Formula & Symmetry & Case & Functional & Volume [Å³ per atom] & observed \\
\hline
monoclinic Ca2Ge2Se3Te3 & Cm, No. 8 & - & GGA-PBEsol & 27.6 & - \\
orthorhombic Hf4Sn2SiGeO16 & Pmmm, No. 47 & [010] axis strained uniaxially by -1% & PET-OMat-S (machine-learned potential) & 11.6 & - \\
orthorhombic Li2PbHfSe4 & Pmm2, No. 25 & at 2 GPa & DFT-LDA & 21.3 & - \\
Mo & Im-3m & +2.4% biaxial strain in the (001) plane & rSCAN & 16.1 & unstrained Mo (Im-3m): volume = 15.59 Å³/atom (diffraction) \\
monoclinic LaBrCl2 & Pm, No. 6 & [100] axis strained uniaxially by +1.5% & SevenNet-0 (machine-learned potential) & 29.2 & - \\
orthorhombic TaNbO5 & Pmc21, No. 26 & ε_biax = -2.25% in the (001) plane & GGA-PBEsol & 16.5 & - \\
tetragonal In3Ga2As5 & I-4m2, No. 119 & ε_biax = -1.5% in the (100) plane & GGA-PBE & 26.7 & - \\
Si5C7 & Amm2 & - & rev-vdW-DF2 & 12.9 & - \\